According to r2SCAN+rVV10, monoclinic PbY<sub>2</sub>Te<sub>4</sub> (C2/m) has a magnetic moment of 0.00 μB per atom.

According to r²SCAN, a (101) slab of orthorhombic TiCuSi (Pnma) has a work function of 3.90 eV.

At the r²SCAN level, monoclinic Ba<sub>6</sub>Tb<sub>2</sub>Al<sub>4</sub>O<sub>15</sub> (P2/c) shows an elongation of the equilibrium shape of 1.08, a flatness of the equilibrium shape of 1.087, a share of the equilibrium shape on its main form of face of 20 %, a mean surface energy of the equilibrium shape of 1.13 J/m², a formation energy of a 5 nm particle of -3.180 eV per atom and a sphericity of the equilibrium shape of 0.93.

According to r²SCAN, trigonal Hf<sub>2</sub>TiN<sub>3</sub> (P-3m1) has a calculated band gap of 0.00 eV.

At the HSE06 level, CsAuSiS3 (C2/m) shows a calculated least direct gap of 3.21 eV and a calculated band gap with spin-orbit coupling of 2.79 eV.

According to r²SCAN, hexagonal SrAg<sub>5</sub> (P6/mmm) has a volume of 21.6 Å³ per atom. When it is measured, the volume is 21.47 Å³/atom (diffraction).

According to r2SCAN+U, v<sub>O</sub><sup>×</sup> in rhombohedral ZnMnSiO<sub>4</sub> (R-3) (oxygen-rich environment) has a formation energy of 5.28 eV.

At the the study of adsorption in HSE06+D4 (starting from r2SCAN+rVV10's structures) level, the (010) surface of Cs3GeTe3 (C2/c) shows an adsorption energy of CO by HSE06+D4 of -0.28 eV.